Computed values

formula & symmetry & system & theory & remark & result & measured \\
\hline
Pb$_2$BiTaO$_6$ & P4/mmm & - & r²SCAN & - & density of states within about 0.2 eV of the Fermi level 0.153 states/eV per atom & - \\
24R-SiC & - & +0.75% uniaxial deformation along [11$\bar{2}$0] & GFN1-xTB (tight binding) & doubtful & mean electron effective mass 0.59 electron masses & unstrained SiC (α, P63mc): electron mass 0.6 m_e (averaged effective mass) \\
ordered MoSe$_{0.5}$S$_{1.5}$ & - & freestanding sheet & GGA-PBE & doubtful & hole mass (harmonic mean over directions) 0.584 m_e & - \\
In2GaP3 & P3m1 & +1% biaxial strain in the (0001) plane & GFN1-xTB (tight binding) & - & volume 25.2 Å³ per atom & - \\
ordered FeS$_{0.5}$Se$_{0.5}$ & P2$_1$/m & under uniaxial strain of -3% in the [100] direction, other dimensions fixed & GGA-PBE & - & mean distance to the nearest neighbour 2.315 Å; shortest distance from Fe to its first shell of neighbours 2.242 Å; longest distance from Fe to its first shell of neighbours 2.728 Å & - \\
InTe & I4/mcm & +2% isotropic strain within the (001) plane & SevenNet-l3i5 (machine-learned potential) & - & energy relative to the unstrained cell 2.238 meV/atom; mean in-plane stress, positive in tension 0.515 GPa & - \\
LaLuAl2O6 & I-42m & at 12 GPa & HSE06@PBE & - & theoretical smallest direct gap 5.657 eV & - \\
ZrSi$_5$C$_6$ & P3m1 & - & GFN1-xTB (tight binding) & without LO-TO splitting & highest zone-center phonon frequency 833 cm⁻¹ & - \\
Au$_3$CdNiSe$_4$ & P$\bar{4}$3m & - & r²SCAN+rVV10 & - & net magnetic moment 0.13 μB per atom & - \\
α-Fe2O3 & R-3c & +3% biaxial strain in the (0001) plane & MACE-MPA-0 (machine-learned potential) & - & energy relative to the unstrained cell 19.22 meV/atom; mean in-plane stress, positive in tension 9.665 GPa & - \\
Li$_2$TaPO$_6$ & P4/m & - & GGA-PBE & - & lattice constant a 5.023 Å; lattice constant c 3.848 Å; density 5.503 g/cm³; mean distance to the nearest neighbour 1.887 Å; shortest distance from Li to its first shell of neighbours 2.361 Å; longest distance from Li to its first shell of neighbours 2.512 Å & - \\
InGaAlP$_3$ & P3m1 & - & PET-OMat-S (machine-learned potential) & - & elastic constant C44 35.76 GPa & - \\
W$_6$AlSiC$_4$ & P$\bar{6}$m2 & - & PET-OMat-S (machine-learned potential) & - & volume 12.3 Å³ per atom & - \\
AlAs & - & -3% uniaxial deformation along [111] & GGA-PBEsol & - & lowest optical phonon at the zone centre (negative if imaginary) 358.6 cm⁻¹; mean electronic relative permittivity 9.553 & unstrained AlAs (zinc-blende, F-43m): electronic permittivity 8.2 \\
TaW2SnS8 & Pmm2 & - & rev-vdW-DF2 & doubtful: it includes the strain energy of another functional's geometry & formation energy -0.72 eV per atom & - \\
YbMg$_2$Bi$_2$ & P$\bar{3}$m1 & -1.2% isotropic strain within the (0001) plane & GGA-PBE & without LO-TO splitting & highest zone-center phonon frequency 221 cm⁻¹ & - \\
Hf2TiVO8 & Cm & -2.25% uniaxial strain along [001] & CHGNet 0.3.0+D3(BJ) (machine-learned potential) & - & volume 13.1 Å³ per atom & - \\
wurtzite AlSb & P63mc & - & LDA & without LO-TO splitting & highest zone-center phonon frequency 326 cm⁻¹ & AlSb (F-43m): highest zone-centre phonon 319 cm⁻¹ (infrared reststrahlen reflectivity) \\
GaAlO$_3$ & - & freestanding sheet & GGA-PBEsol & doubtful & ionization potential 8.48 eV & - \\
Zr$_2$Fe$_3$Ge & P6$_3$/mmc & -1.2% isotropic strain within the (0001) plane & r²SCAN & - & density of states within about 0.4 eV of the Fermi level 0.471 states/eV per atom; spin polarisation near the Fermi level 0.80 %; largest spin moment on one atom 2.246 μB & - \\
SnGe3Se3Te & Pm & - & rev-vdW-DF2 & - & lattice constant a 4.476 Å; lattice constant b 4.035 Å; lattice constant c 11.34 Å; density 5.683 g/cm³; mean distance to the nearest neighbour 2.638 Å; β of the conventional cell 90.45 ° & - \\
cubic perovskite CaSnO$_3$ & Pm$\bar{3}$m & - & GGA-PBEsol & - & volume 13.0 Å³ per atom & volume 10.97 Å³/atom (diffraction) \\
Pd & - & - & GGA-PBEsol & - & density of states within about 0.2 eV of the Fermi level 2.132 states/eV per atom; mean Fermi velocity 2.935 10⁵ m/s; shear modulus (Hill average) 54.93 GPa; Young's modulus (Hill average) 151.3 GPa; elastic constant C11 247.6 GPa; elastic constant C12 184.4 GPa & shear modulus 44 GPa (ultrasonic pulse-echo overlap), Young's modulus 112 GPa (fcc, 298 K), C11 227.1 GPa (single crystal, 300 K), C12 176.1 GPa (fcc, 0 K) \\
YRh3C & Pm-3m & +3% uniaxial strain along [111] & r²SCAN+D3(BJ) & without LO-TO splitting & highest zone-center phonon frequency 337 cm⁻¹ & - \\